Simulation summary

We ran HSEsol on cubic HfO2 in Fm-3m (at 4 GPa) and found that its computed band gap is 5.34 eV. In experiments on HfO2 (phase not stated) at ambient pressure, the band gap is 5.5 eV (bulk).
We ran GGA-PBE on iron digermanide (FeGe<sub>2</sub>) in Fmmm, No. 69 ((110) plane strained biaxially by +1%) and found that its computed band gap is 0.00 eV. Experimentally, unstrained FeGe2 (I4/mcm) has a band gap of 0 eV (metallic, no gap).
When Ba1 Ir1 O4 Sr1 in I4mm, No. 107 ((001) plane strained biaxially by +1.2%) is calculated with GGA-PBEsol, the computed band gap is 0.00 eV.
When silver nitrate (AgNO<sub>3</sub>) in R-3c, No. 167 is calculated with GGA-PBEsol, the computed band gap is 1.50 eV.